Calculations on ordered Sn0.25Si0.75 (space group P3m1) with DFT-PBEsol yield a G_VRH of 41.15 GPa, a VRH Young's modulus of 104.1 GPa, an elastic tensor component C11 of 128.9 GPa, an elastic tensor component C12 of 53.13 GPa, an elastic tensor component C13 of 32.81 GPa and an elastic tensor component C33 of 168.1 GPa.
As measured, BaF2 (C1, Fm-3m) at ambient pressure has a C44 of 25.7 GPa (single crystal, 300 K). As measured, BaF2 (Fm-3m) at ambient pressure has a Young's modulus of 65 GPa, a C12 of 41.57 GPa (single crystal, 298 K) and a Poisson's ratio of 0.309 (298 K, adiabatic, Hill average of single-crystal elastic constants, ultrasonic). As measured, BaF2 (cubic, Fm-3m) at ambient pressure has a shear modulus of 25 GPa (polycrystal, 293 K) and a C11 of 91.22 GPa (single crystal, 293 K). Calculations on fluorite-type BaF2 (at p = 8 GPa) with PET-OMAD-S (machine-learned potential) yield a G_VRH of 18.84 GPa, a VRH Young's modulus of 53.07 GPa, an elastic tensor component C11 of 119.1 GPa, an elastic tensor component C12 of 85.65 GPa, an elastic tensor component C44 of 20.39 GPa and a VRH Poisson's ratio of 0.409.
Calculations on In2AlN3 (space group P-3m1) with PET-OMAD-S (machine-learned potential) yield a G_VRH of 115.0 GPa, a VRH Young's modulus of 286.6 GPa, an elastic tensor component C11 of 349.2 GPa, an elastic tensor component C12 of 131.4 GPa, an elastic tensor component C13 of 80.98 GPa and an elastic tensor component C33 of 410.4 GPa.
Calculations on K3Sb (space group P63/mmc) with PET-OMAD-S (machine-learned potential) yield a G_VRH of 6.46 GPa, a VRH Young's modulus of 16.51 GPa, an elastic tensor component C11 of 23.85 GPa, an elastic tensor component C12 of 10.70 GPa, an elastic tensor component C13 of 3.74 GPa and an elastic tensor component C33 of 27.23 GPa.
With DFT-PBEsol, we obtain for NaInS2 (space group R-3m) a G_VRH of 30.94 GPa, a VRH Young's modulus of 77.30 GPa, an elastic tensor component C11 of 108.5 GPa, an elastic tensor component C12 of 36.71 GPa, an elastic tensor component C13 of 26.59 GPa and an elastic tensor component C33 of 75.68 GPa.
With DFT-PBEsol, we obtain for ordered Ga0.5Al0.5P (space group P3m1) (-2% (0001) biaxial strain) a G_VRH of 48.31 GPa, a VRH Young's modulus of 124.2 GPa, an elastic tensor component C11 of 170.3 GPa, an elastic tensor component C12 of 68.62 GPa and an elastic tensor component C13 of 49.02 GPa.
With PET-MAD-S 1.6 (machine-learned potential), we obtain for ordered Mg0.5Hg0.5Se (space group P-4m2) (in the MgCdSe2 lattice) a G_VRH of 15.09 GPa, a VRH Young's modulus of 41.16 GPa, an elastic tensor component C11 of 75.13 GPa, an elastic tensor component C12 of 32.40 GPa, an elastic tensor component C13 of 44.55 GPa and an elastic tensor component C33 of 59.30 GPa.
With PET-OMAD-S (machine-learned potential), we obtain for TaNbRu2Sb2 (space group P-4m2) a G_VRH of 59.91 GPa, a VRH Young's modulus of 161.6 GPa, a highest Γ-point phonon frequency of the simulation cell of 234.1 cm⁻¹, an energy relative to the composition-weighted average of TaRuSb and NbRuSb in their F-43m forms of -1.595 meV per atom, a VRH Poisson's ratio of 0.349 and a vL (polycrystal) of 4.981 km s⁻¹.
With MACE-MPA-0 (machine-learned potential), we obtain for TaGaN2 (space group P3m1) a G_VRH of 50.47 GPa, a VRH Young's modulus of 137.9 GPa, an elastic tensor component C11 of 265.2 GPa, an elastic tensor component C12 of 148.8 GPa, an elastic tensor component C13 of 125.5 GPa and an elastic tensor component C33 of 224.0 GPa.
With PET-OMAD-S (machine-learned potential), we obtain for TaVAl6 (space group Cmmm) a G_VRH of 90.13 GPa, a VRH Young's modulus of 218.8 GPa, a highest Γ-point phonon frequency of the simulation cell of 402.8 cm⁻¹, an energy relative to the composition-weighted average of VAl3 and TaAl3 in their I4/mmm forms of 5.984 meV per atom, a VRH Poisson's ratio of 0.214 and a vL (polycrystal) of 6.754 km s⁻¹.
Calculations on L12 LuAl3 with PET-OMAD-S (machine-learned potential) yield a G_VRH of 54.80 GPa, a VRH Young's modulus of 128.4 GPa, an elastic tensor component C11 of 128.1 GPa, an elastic tensor component C12 of 33.73 GPa, an elastic tensor component C44 of 60.56 GPa and a VRH Poisson's ratio of 0.172.
With PET-OMat-S (machine-learned potential), we obtain for ScGa2AlN4 (space group P-42m) a G_VRH of 76.23 GPa, a VRH Young's modulus of 197.3 GPa, an elastic tensor component C11 of 228.1 GPa, an elastic tensor component C12 of 128.6 GPa, an elastic tensor component C13 of 125.2 GPa and an elastic tensor component C33 of 224.0 GPa.
With DFT-PBEsol, we obtain for In2GaN3 (space group P-3m1) (+1% (0001) biaxial strain) a G_VRH of 82.88 GPa, a VRH Young's modulus of 215.5 GPa, an elastic tensor component C11 of 293.9 GPa, an elastic tensor component C12 of 148.7 GPa and an elastic tensor component C13 of 90.12 GPa.
When unstrained ZnSe (F-43m) is measured, the shear modulus is 29.1 GPa, the Young's modulus is 67.2 GPa (polycrystal, 298 K, chemical vapour deposited) and the Poisson's ratio is 0.28 (polycrystal, CVD). Calculations on zinc-blende ZnSe (space group F-43m) (+3% biaxial strain in the (110) plane) with DFT-PBEsol yield a G_VRH of 28.29 GPa, a VRH Young's modulus of 72.35 GPa, an E_strain of 13.52 meV per atom, a mean biaxial stress (tension positive) of 3.439 GPa and a VRH Poisson's ratio of 0.279.
With DFT-PBEsol, we obtain for CaAlSiH (space group P3m1) a G_VRH of 41.18 GPa, a VRH Young's modulus of 99.41 GPa, an elastic tensor component C11 of 157.7 GPa, an elastic tensor component C12 of 52.03 GPa, an elastic tensor component C13 of 27.92 GPa and an elastic tensor component C33 of 54.98 GPa.
As measured, BAs (F-43m) has a shear modulus of 128 GPa (cubic), a Young's modulus of 388 GPa (cubic, single crystal), a C11 of 285 GPa (cubic, single crystal, 298 K), a C12 of 79.5 GPa (cubic, single crystal, 298 K) and a C44 of 173 GPa (single crystal, 295 K, picosecond interferometry). Calculations on cubic BAs (space group F-43m) with DFT-PBEsol yield a G_VRH of 127.7 GPa, a VRH Young's modulus of 294.2 GPa, an elastic tensor component C11 of 276.6 GPa, an elastic tensor component C12 of 72.98 GPa, an elastic tensor component C44 of 148.6 GPa and a highest Γ-point phonon frequency of the simulation cell of 728.4 cm⁻¹.
With DFT-PBEsol, we obtain for wurtzite HgS a G_VRH of 15.68 GPa, a VRH Young's modulus of 43.26 GPa, an elastic tensor component C11 of 82.42 GPa, an elastic tensor component C12 of 52.66 GPa, an elastic tensor component C13 of 43.65 GPa and an elastic tensor component C33 of 92.52 GPa.
Calculations on PdCd (space group P4/mmm) with SevenNet-0 (machine-learned potential) yield a G_VRH of 19.39 GPa, a VRH Young's modulus of 55.03 GPa, an elastic tensor component C11 of 125.6 GPa, an elastic tensor component C12 of 100.3 GPa, an elastic tensor component C13 of 112.7 GPa and an elastic tensor component C33 of 125.1 GPa.
With PET-MAD-S 1.6 (machine-learned potential), we obtain for K4CdSb2 (space group R-3m) a G_VRH of 5.22 GPa, a VRH Young's modulus of 13.77 GPa, an elastic tensor component C11 of 23.55 GPa, an elastic tensor component C12 of 7.50 GPa, an elastic tensor component C13 of 5.32 GPa and an elastic tensor component C33 of 31.61 GPa.
Calculations on NaCl-type CaSe (+2.4% (001) biaxial strain) with DFT-PBEsol yield a G_VRH of 31.84 GPa, a VRH Young's modulus of 76.98 GPa, an E_strain of 10.20 meV per atom, a mean biaxial stress (tension positive) of 2.736 GPa and a VRH Poisson's ratio of 0.209.
Calculations on fluorite-type AuGa2 with PET-MAD-S 1.6 (machine-learned potential) yield a G_VRH of 18.90 GPa, a VRH Young's modulus of 52.91 GPa, an elastic tensor component C11 of 102.2 GPa, an elastic tensor component C12 of 80.70 GPa, an elastic tensor component C44 of 27.59 GPa and a VRH Poisson's ratio of 0.400.
Calculations on half-Heusler YPtSb with DFT-PBEsol yield a G_VRH of 53.15 GPa, a VRH Young's modulus of 137.4 GPa, an elastic tensor component C11 of 179.8 GPa, an elastic tensor component C12 of 75.79 GPa and an elastic tensor component C44 of 53.94 GPa.
Calculations on SrPb3Se4 (space group Pm-3m) with PET-OMAD-S (machine-learned potential) yield a G_VRH of 22.90 GPa, a VRH Young's modulus of 59.11 GPa, a highest Γ-point phonon frequency of the simulation cell of 151.9 cm⁻¹, an energy relative to the composition-weighted average of SrSe and PbSe in their Fm-3m forms of -8.001 meV per atom, a VRH Poisson's ratio of 0.291 and a vL (polycrystal) of 3.240 km s⁻¹.
Calculations on KLaS2 (space group R-3m) with DFT-PBEsol yield a G_VRH of 23.89 GPa, a VRH Young's modulus of 59.89 GPa, an elastic tensor component C11 of 84.67 GPa, an elastic tensor component C12 of 26.12 GPa and an elastic tensor component C13 of 23.42 GPa.